DFT results

Fe$_2$Pd$_6$Au (Fmmm), AFM, alternating (100) planes; r²SCAN-L (remark: doubtful: it includes the strain energy of another functional's geometry); energy relative to the ferromagnetic start: 108.2 meV per Fe atom
Cd3HgZn4Se8 (R3m), at 1.5 GPa; HSE06; calculated band gap: 1.17 eV
Na$_3$InCl$_6$ (R3); PBEsol (remark: doubtful); hole mass (harmonic mean over directions): 3.628 m_e
Co$_2$PtNi (P4/mmm); PBEsol; magnetic moment: 1.15 μB/atom
Ni$_6$IrCo (P4/mmm); MACE-MPA-0 (machine-learned potential); formation energy: 0.03 eV/atom
Sn (R-3m); HISS+SOC; calculated band gap: 0.00 eV [lab value: Sn (α (gray tin), Fd-3m): band gap = 0.0 eV (zero-gap)]
SrPbHf2O6 (P4/mmm); r²SCAN; formation energy: -3.27 eV/atom
AlB2-type CrB$_2$ (P6/mmm), +2% equibiaxial strain in (0001); HSE06 (remark: doubtful); volume: 8.2 Å³/atom [lab value: unstrained CrB2 (P6/mmm): volume = 7.82 Å³/atom (diffraction)]
ZnSnN$_2$ (R3m), relaxed from the Cm phase; r²SCAN+D3(BJ); volume: 13.5 Å³/atom
Ti$_2$Sn (P6$_3$/mmc), sheared by +3.6% between the [1-100] and [0001] axes; vdW-DF-cx (remark: doubtful: the average over energy may be far from the value at the Fermi level itself, and can even change the other way); density of states within about 0.2 eV of the Fermi level: 0.647 states/eV per atom
Rb2MgMnF6 (Fm-3m), spins ferromagnetic; PBEsol; volume: 14.1 Å³/atom
Hf2OsIn (P4/mmm); r²SCAN; density: 14.01 g/cm³; mean distance to the nearest neighbour: 2.872 Å; lattice constant a: 3.143 Å; lattice constant c: 7.941 Å; mean distance from the Os site to its 8 nearest neighbours: 2.781 Å
Ga3AlN2P2 (Pm); PET-OMat-S (machine-learned potential); volume: 15.7 Å³/atom
TaV2Rh3Ni6 (C2/m), +3% biaxial strain in the (100) plane; MACE-MPA-0 (machine-learned potential); volume: 13.2 Å³/atom
HfSnPt$_2$S$_8$ (P2/m), +2% (001) biaxial strain, out-of-plane dimension fixed; r²SCAN; density of states within about 0.4 eV of the Fermi level: 0.195 states/eV per atom
ordered Sn$_{2.5}$Si$_{1.5}$Pb (Imm2); PBEsol; volume: 30.8 Å³/atom